First-principles data

Crystal	Space group	Functional	Bulk modulus [GPa]	expt.
rhombohedral Bi2PbSe4	R-3m, no. 166	r2SCAN+rVV10	37	-
Rb2SiF6	Fm-3m	r2SCAN+rVV10	26	-
tetragonal Al5Mn2V	I4/mmm, no. 139	DFT-r2SCAN	109	-
hexagonal Al3Mn	P-6m2, no. 187	DFT-r2SCAN	94	-
tetragonal F6Li2Tc	P4_2/mnm, no. 136	r2SCAN+rVV10	60	-
orthorhombic Ga2N4Sr3	Pnna, no. 52	DFT-r2SCAN	89	-
Sc2Ti2O7	C2/m	r2SCAN+rVV10	147	-
Ga3AlN4	Pm	r2SCAN+rVV10	204	-
trigonal O6SiSrTe	P312, no. 149	DFT-r2SCAN	122	-
monoclinic AlCa8Ga2	C2/m, no. 12	r2SCAN+rVV10	28	-
orthorhombic Cu3La2	Cmcm, no. 63	DFT-r2SCAN	57	-
rhombohedral InSm2Te	R-3m, no. 166	r2SCAN+rVV10	59	-
rhombohedral AsGaInP	R3m, no. 160	r2SCAN+rVV10	72	-
rhombohedral In2N3Ti5	R-3m, no. 166	DFT-r2SCAN	166	-
Zr3TiAs4	Pm-3m	DFT-r2SCAN	119	-
triclinic Ag3STe	P-1, no. 2	r2SCAN+rVV10	37	-
orthorhombic Cu7F32HgSr8	Immm, no. 71	r2SCAN+U	72	-
ReTeSe	P-1	DFT-r2SCAN	35	-
Zr6ZnN	R-3	DFT-r2SCAN	108	-
rock-salt CaS	Fm-3m	r2SCAN+rVV10	63	bulk modulus 64 GPa (high-pressure equation of state)
AcTe	Fm-3m	DFT (LDA)	63	-
orthorhombic AuGa	Pnma, no. 62	DFT-PBEsol	108	-
Mg2AsN3	Cmc21	DFT-r2SCAN	141	-
orthorhombic AuSY2	Cmcm, no. 63	DFT-r2SCAN	93	-